Computed values

- Y$_2$Ba$_2$O$_5$ (C2/m, #12): r2SCAN+D3(BJ)-ATM calculated bandgap energy 3.3 eV
- Cd$_3$NiO$_4$ (Pmmm, #47): PBEsol+DMFT calculated bandgap energy 1.7 eV
- Na$_2$TeSOF$_4$ (Cm, #8): OFR2 calculated bandgap energy 1.9 eV
- BiAu$_4$Ba$_4$Sb$_3$ (P$\bar{4}$3m, #215): SG4 calculated bandgap energy 0.0 eV
- pyrochlore Ta$_2$Ca$_2$O$_7$, -1.5% uniaxial strain along [111]: B3LYP+SOC calculated bandgap energy 4.0 eV
- LiLaOSe (P4/nmm, #129): GGA-PBEsol calculated bandgap energy 2.7 eV
- WC-type RuB, +1.2% biaxial strain in the (11-20) plane: r²SCAN calculated bandgap energy 0.0 eV
- YRbS$_2$ (R$\bar{3}$m, #166), at 2 GPa: HSE06@PBE calculated bandgap energy 3.2 eV; vs experimental value: YRbS2 (R-3m): optical gap = 4.04 eV (at room temperature, from photoluminescence excitation spectra, on an Eu-doped single crystal)
- PtNbSi (P6$_3$mc, #186), on the lattice of HfPtSi: HSE12 calculated bandgap energy 0.0 eV
- AlGaN$_2$ (R3m, #160): DD-RSH-CAM calculated bandgap energy 4.6 eV
- Hf$_2$CN$_4$ (P$\bar{3}$m1, #164), -2% uniaxial strain along [0001]: DD-PBE0 calculated bandgap energy 3.6 eV
- AlW$_4$Ge (I422, #97): GGA-PBEsol calculated bandgap energy 0.0 eV
- BiNa$_2$Rb (Fm$\bar{3}$m, #225): r2SCAN+D3(BJ) calculated bandgap energy 0.5 eV
- Ca$_3$N$_2$ (P$\bar{3}$m1, #164), +2.4% biaxial strain in the (10-10) plane, other dimensions held: GW (G₀W₀@r2SCAN) calculated bandgap energy 2.4 eV; vs experimental value: unstrained Ca3N2 (α, anti-bixbyite, Ia-3): band gap = 1.55 eV
- Ag$_3$K$_2$RbSb$_2$ (R$\bar{3}$m, #166): LDA calculated bandgap energy 0.9 eV
- Cs4TlCl5 (I4), +2.4% uniaxial strain along [100]: MS-B86bl calculated bandgap energy 4.7 eV